Ag3SF2 [C2/m] | DFT (PBEsol) | cell volume per atom 15.6 Å³ per atom
rubidium palladium fluoride (Rb₂PdF₅) [P4/mmm, No. 123] | DFT-LDA | calculated bandgap energy 0.00 eV
intermetallic Ni₂PdSn [P6₃/mmc, No. 194] | DFT-LDA | cell volume per atom 13.8 Å³ per atom
TaNbPd [P4/nmm] | HSE06 hybrid DFT | DOS within ~0.4 eV of E_F 0.611 states/eV per atom
intermetallic V₃Sn [P4/mmm, No. 123] | DFT (PBEsol) | DOS within ~0.2 eV of E_F 0.891 states/eV per atom | average Fermi velocity 2.384 10⁵ m/s | ħω_p (directional average) 3.315 eV | ab-plane unscreened plasma frequency 3.418 eV | unscreened plasma frequency along c 3.097 eV | product of resistivity and electron mean free path, averaged over directions 13.67 10⁻¹⁶ Ω m²
barium thallium aluminum oxide (Ba₂TlAlO₅) [Imma, No. 74] | MACE-MPA-0 (machine-learned potential) (remark: without LO-TO splitting) | top zone-centre optical mode 730 cm^-1
yttrium zirconium antimonide (YZrSb₂) [R-3m, No. 166] | DFT-LDA | DOS within ~0.2 eV of E_F 0.525 states/eV per atom | average Fermi velocity 4.873 10⁵ m/s
nickel gallium germanide (NiGaGe) [P4/nmm, No. 129] | SG4 (remark: without LO-TO splitting) | top zone-centre optical mode 268 cm^-1
ordered GaP₀.₇₅As₀.₂₅ [R-3m, No. 166] | SCAN+rVV10 | DOS within ~0.2 eV of E_F 0.439 states/eV per atom
chromium tin oxide (CrSnO₂) [P6₃/mmc, No. 194], (11-20) biaxial strain, ε = +0.75% | HSE06 hybrid DFT | cell volume per atom 13.3 Å³ per atom
LiYNiSi [F-43m], on the lattice of LiYPdSi | PBEsol+DMFT | maximum PM-phase persistent d-shell moment 0.000 μB | instantaneous d-shell moment (maximum over sites) 1.000 μB
Zn₂Cd₂SSe₃ [Amm2, No. 38] | DFT (PBEsol) (remark: doubtful) | static dielectric constant 10.8
sodium thorium arsenide (Na₂ThAs₂) [P-3m1, No. 164], +2.4% equibiaxial strain in (11-20), other strain components zero | LC-ωPBE (remark: without LO-TO splitting) | top zone-centre optical mode 194 cm^-1
beryllium mercury zinc sulfide (Be₂Hg₂ZnS₅) [I-4m2, No. 119], under uniaxial strain of -1.2% in the [110] direction | r2SCAN meta-GGA (remark: without LO-TO splitting) | top zone-centre optical mode 573 cm^-1
ordered MgS₀.₂₅Te₀.₇₅ [R3m, No. 160] | HSE06 hybrid DFT | calculated minimum direct band gap 2.659 eV | m_h* (harmonic average over directions) 0.490 m₀
intermetallic FePdPt₂ [P4/mmm, No. 123] | N12 | lowest zone-center optical phonon frequency (negative if imaginary) 92.58 cm^-1
thallium zinc fluoride (Tl₂ZnF₄) [I4/mmm, No. 139] | HSEsol | cell volume per atom 16.5 Å³ per atom
strontium iron gold phosphide (Sr₂FeAuP₂) [P-6m2, No. 187] | DFT (PBEsol) (remark: not the ground state) | DOS within ~0.2 eV of E_F 0.812 states/eV per atom | spin polarisation in the vicinity of the Fermi level -77.86 % | shear modulus (VRH average) 35.88 GPa | modulus of elasticity (Hill average) 91.86 GPa | elastic constant C11 135.6 GPa | elastic constant C12 57.05 GPa
hafnium tin sulfide (HfSnS₄) [I-4, No. 82] | DFT (PBEsol) | B_0 11 GPa
barium strontium tin sulfide (Ba₃SrSn₂S₈) [C2, No. 5] | MS0 | E_f -1.60 eV atom⁻¹
zirconium niobium carbide (ZrNb₃C₄) [I4/mmm, No. 139] | r2SCAN+D3(BJ)-ATM | cell volume per atom 11.6 Å³ per atom
Li2O [Fm-3m] | r2SCAN-L | cell volume per atom 7.9 Å³ per atom; vs experiment: volume 8.23 Å³/atom (diffraction)
intermetallic Zr₃IrAu₂Zn₃ [P-62m, No. 189] | r2SCAN+rVV10 | DOS within ~0.2 eV of E_F 0.571 states/eV per atom
Ni₂Rh₂AsP [P4mm, No. 99] | MS-PBEl (remark: doubtful: it includes the strain energy of another functional's geometry) | E_f -0.54 eV atom⁻¹